Calculated properties

When V(In)[0] in Ba₄In₂S₅Te₂ in P4/mbm, no. 127 (26 atoms per supercell) is calculated with DFT (PBE), the calculated largest gap near EF is 1.383 eV and the calculated ε(lowest unoccupied) − ε(highest occupied) is 0.000 eV.
We ran hybrid DFT (HSE06) on a sheet of GaSe (under +2% of biaxial strain in its plane) and found that its calculated largest gap near EF is 2.558 eV and its calculated ε(lowest unoccupied) − ε(highest occupied) is 2.558 eV.
When ordered Sn₀.₅Ge₂Si₀.₅N₄ in C2/m, no. 12 is calculated with DFT (PBE), the calculated largest gap near EF is 1.212 eV and the calculated ε(lowest unoccupied) − ε(highest occupied) is 1.212 eV.
We ran HSE06@PBE on ordered NaCl₀.₅Br₀.₅ in R-3m, no. 166 and found that its calculated largest gap near EF is 5.279 eV and its calculated ε(lowest unoccupied) − ε(highest occupied) is 5.279 eV.
When V(O)[0] (site 2 of 4) in CdO₆Zn₅ in R3, no. 146 (24 atoms per supercell) is calculated with HSE06@PBE, the calculated largest gap near EF is 1.756 eV and the calculated ε(lowest unoccupied) − ε(highest occupied) is 1.756 eV.
We ran HSE06@PBE on ordered W₀.₅Mo₀.₅SeTe in P-6m2, no. 187 and found that its calculated largest gap near EF is 1.233 eV and its calculated ε(lowest unoccupied) − ε(highest occupied) is 1.233 eV.
We ran HSE06@PBE on Hf(Sn) in berndtite (tin(IV) sulfide) in P-3m1, no. 164 (substituted fraction x = 1/9) and found that its calculated largest gap near EF is 1.814 eV and its calculated ε(lowest unoccupied) − ε(highest occupied) is 1.814 eV. Experiment gives undoped SnS2 (P-3m1) a band gap of 2.28 eV (single crystal, XPS and inverse photoemission).
We ran hybrid DFT (HSE06) on In(Ga) in Al₂GaO₆Sc in R3, no. 146 (substituted fraction x = 1/4) and found that its calculated largest gap near EF is 6.095 eV and its calculated ε(lowest unoccupied) − ε(highest occupied) is 6.095 eV.
We ran DFT (PBE) on ordered Ge₀.₂₅Si₀.₇₅O₂ in P2/m, no. 10 and found that its calculated largest gap near EF is 3.324 eV and its calculated ε(lowest unoccupied) − ε(highest occupied) is 3.324 eV.
When Pb(Ba) (20-fold site) in orthorhombic barium orthosilicate (substituted fraction x = 1/8) is calculated with LAK, the calculated largest gap near EF is 4.657 eV and the calculated ε(lowest unoccupied) − ε(highest occupied) is 4.657 eV.
When V(O)[0] (site 1 of 2) in ordered InGa₀.₅Al₀.₅O₃ in R3, no. 146 (40 atoms per supercell) is calculated with DFT (PBE), the calculated largest gap near EF is 1.403 eV and the calculated ε(lowest unoccupied) − ε(highest occupied) is 1.403 eV.
We ran DFT (PBEsol) on Al substituting for Ga in ScInGaN3 in P3m1 (1 in 4) and found that its calculated largest gap near EF is 1.625 eV and its calculated ε(lowest unoccupied) − ε(highest occupied) is 1.625 eV.
When Fᵢ[0] in ordered MgSi₀.₅Ge₀.₅O₃ in Cm, no. 8 (30 atoms per supercell) is calculated with HSE06@PBE, the calculated largest gap near EF is 3.810 eV, the calculated ε(lowest unoccupied) − ε(highest occupied) is 0.637 eV, the total spin magnetic moment of the cell is 1 Bohr magnetons and the largest single-site spin moment (m_max) is 0.191 Bohr magnetons.
When F₈MgMn₃ in Immm, no. 71 is calculated with DFT (r2SCAN), the calculated largest gap near EF is 3.124 eV and the calculated ε(lowest unoccupied) − ε(highest occupied) is 3.124 eV.
When a neutral Zr vacancy in HfZrO4 in P-4m2 (24-atom cell) is calculated with PBE0@PBE, the calculated largest gap near EF is 3.444 eV, the calculated ε(lowest unoccupied) − ε(highest occupied) is 2.266 eV, the total spin magnetic moment of the cell is 4 Bohr magnetons and the largest single-site spin moment (m_max) is 0.416 Bohr magnetons.
We ran DFT (PBE) on Ge substituting for In in hexagonal InGaO3 in P63/mmc (16.7% Ge) (remark: doubtful) and found that its calculated largest gap near EF is 1.047 eV. Experimentally, undoped InGaO3 (β-Ga2O3 type, C2/m) has a band gap of 3.3 eV (approximate).
We ran PBE0 on gold monobromide in P4₂/ncm, no. 138 ((001) biaxial strain, ε∥ = +1.2%) and found that its calculated largest gap near EF is 3.365 eV and its calculated ε(lowest unoccupied) − ε(highest occupied) is 3.365 eV.
When potassium fluoride in Fm-3m, no. 225 is calculated with HSE06@PBE, the calculated largest gap near EF is 8.399 eV and the calculated ε(lowest unoccupied) − ε(highest occupied) is 8.399 eV. Experiment gives it a band gap of 10.9 eV (rocksalt, 80 K, direct, Γ15(3/2)-Γ1 interband threshold, optical absorption).
We ran PBE+D3 on ordered Al₀.₂₅In₀.₂₅Ga₀.₅P₀.₇₅As₀.₂₅ in Pm, no. 6 and found that its calculated largest gap near EF is 1.030 eV and its calculated ε(lowest unoccupied) − ε(highest occupied) is 1.030 eV.
When Hᵢ[0] in Ge₂HfO₈Sn in C2, no. 5 (24 atoms per supercell) is calculated with mBJ, the calculated largest gap near EF is 3.860 eV and the calculated ε(lowest unoccupied) − ε(highest occupied) is 0.000 eV.
We ran DFT (PBE) on V(Se)[0] (site 2 of 3) in ordered WSe₁.₅Te₀.₅ in P3m1, no. 156 (24 atoms per supercell) and found that its calculated largest gap near EF is 0.545 eV and its calculated ε(lowest unoccupied) − ε(highest occupied) is 0.545 eV.
When Zr(Ta) in lutetium tantalate in P2/c, no. 13 (substituted fraction x = 1/4) is calculated with DFT (PBE), the calculated largest gap near EF is 4.281 eV and the calculated ε(lowest unoccupied) − ε(highest occupied) is 0.000 eV.
When Oᵢ[0] in magnesium germanium nitride in P3m1, no. 156 (+1.6% biaxial strain in the (0001) plane of the ordered structure, 36-atom supercell) is calculated with DFT (PBEsol), the calculated largest gap near EF is 0.263 eV and the calculated ε(lowest unoccupied) − ε(highest occupied) is 0.263 eV. Measurements on MgGeN2 (Pna21) find a band gap of 4.28 eV (film, optical transmittance).
We ran DFT (PBEsol) on V(O)[0] in α-PbO2-type germania in Pbcn, no. 60 (24 atoms per supercell) and found that its calculated largest gap near EF is 1.658 eV and its calculated ε(lowest unoccupied) − ε(highest occupied) is 1.658 eV. As measured, undoped GeO2 (rutile, P42/mnm) has a band gap of 4.68 eV.